DFT-LDA run on CH7Ga3O (P-1) (remark: doubtful: it includes the strain energy of another functional's geometry) finished: heat of formation = 0.12 eV atom⁻¹
DFT-LDA run on TiZnAl (P63/mmc) (remark: doubtful) finished: N(E) within ~0.2 eV of E_F = 0.505 states/eV per atom
r²SCAN run on Au4CuIn (F-43m) finished: cell volume per atom = 19.1 A^3/atom
r²SCAN run on HoAs2O4Cl (P4/mmm) finished: net magnetic moment μ = 0.50 μB per atom
optB86b-vdW run on NaCl-type SrO finished: calculated smallest direct gap = 3.367 eV; vs expt.: smallest direct gap 5.79 eV (at X, at an unstated temperature, by optical measurements, on a single crystal)
rMS-RPBEl run on V2WSi6 (C222), +1% uniaxial strain along [001] finished: N(E) within ~0.2 eV of E_F = 0.472 states/eV per atom
r²SCAN run on B20 RuGe (P213), +1.5% uniaxial strain along [001] finished: threshold energy for strong absorption (10 per micrometer) = 0.785 eV, R(589 nm) = 54.09 %, refractive index n (λ = 589 nm) = 5.061, extinction coefficient k at 589 nm = 2.713, refractive index n (λ = 193 nm) = 2.605, extinction coefficient k at 193 nm = 2.658
MACE-MPA-0 (machine-learned potential) run on MgSc3S (Cmmm) (remark: without LO-TO splitting) finished: highest phonon wavenumber at q = 0 (without LO–TO splitting) = 428 1/cm
HSE run on ZrTa2Fe3 (P4/mmm) (remark: doubtful; without LO-TO splitting) finished: highest phonon wavenumber at q = 0 (without LO–TO splitting) = 230 1/cm
DFT-LDA run on MnIr3Al2 (P-3m1), 20 GPa finished: cell volume per atom = 12.3 A^3/atom
GGA-PBEsol run on K2NiF4-type Ca2GeO4, +1.5% [110] uniaxial strain finished: calculated smallest direct gap = 3.678 eV
HSE run on Co3PtAl2 (Cm) finished: net magnetic moment μ = 0.93 μB per atom
Hartree-Fock run on Na3Ag3As2 (R-3m), on the lattice of Na3Ag3Sb2 finished: median of the optical transition energies = 8.199 eV
r²SCAN run on FeHf2Ga2 (P4/mbm) finished: cell volume per atom = 17.0 A^3/atom
N12 run on Cd2HfTiO6 (R3), +1.5% [0001] uniaxial strain finished: CBM effective mass = 1.25 m0
r2SCAN+D3(BJ) run on AmNTe (P4/nmm) (remark: doubtful) finished: lowest q = 0 optical phonon frequency ν_opt (minus sign if imaginary) = 44.42 1/cm